DFT results

## TaMoS4 [P-3m1], -0.8% biaxial strain in the (10-10) plane
PBE+D3(BJ) results
calculated band-gap energy: 0.0 eV

## GaAl₂N₃ [P3m1, #156], +0.5% (0001) biaxial strain
DFT (PBE) results
calculated band-gap energy: 2.8 eV
lab value: GaAl2N3 (alloy, P63mc): band gap = 4.87 eV (film, optical transmittance and reflectance)

## SiTeO₄ [Cmmm, #65]
DFT (LDA) results
calculated band-gap energy: 0.2 eV

## naquite (iron monosilicide), -0.8% (001) biaxial strain
HSEsol results
remark: doubtful: the k-points may have missed a band edge, or a crossing of bands
calculated band-gap energy: 1.4 eV
lab value: unstrained FeSi (cubic B20, P213): band gap = 0.07 eV (single crystal, 10 K, infrared reflectivity with Kramers-Kronig analysis)

## zirconium trichloride [P6₃/mcm, #193], -0.75% uniaxial deformation along [11̄00]
PBE+D3(BJ) results
calculated band-gap energy: 0.0 eV

## m-zirconium oxide, +1.6% (010) biaxial strain
DFT (PBEsol) results
calculated band-gap energy: 3.7 eV
lab value: unstrained ZrO2 (P21/c): band gap = 5.5 eV

## V₃PdZn₈ [P4/mmm, #123]
DFT (LDA) results
remark: not the ground state
calculated band-gap energy: 0.0 eV

## GeSn₅O₆ [P4mm, #99]
HSE03 results
calculated band-gap energy: 0.5 eV

## Al2AsSb [P-4m2], -3% uniaxial strain along [100], other dimensions held
hybrid DFT (HSE06) results
calculated band-gap energy: 1.2 eV

## zinc-blende indium(III) phosphide
GW (G0W0 from PBE) results
calculated band-gap energy: 1.1 eV
lab value: band gap = 1.35 eV (cubic (-43m))

## CuGeSb₂Se₅ [P3m1, #156]
revPBE results
calculated band-gap energy: 0.0 eV

## In₄Al₂P₃Sb₃ [Cm, #8], -1.5% (001) biaxial strain
DFT (r2SCAN) results
calculated band-gap energy: 0.5 eV

## YGaAl2N4 [Cm]
LAK results
calculated band-gap energy: 2.9 eV

## ZnSnO₂ [P4mm, #99], cell parameters taken from CdSnO₂
HSE06@PBE results
calculated band-gap energy: 2.2 eV

## Ga₃As₂Sb [Cm, #8]
PBEsol+D3(BJ) results
calculated band-gap energy: 0.0 eV

## HfSiC₂ [P6₃mc, #186]
DFT (LDA) results
calculated band-gap energy: 0.9 eV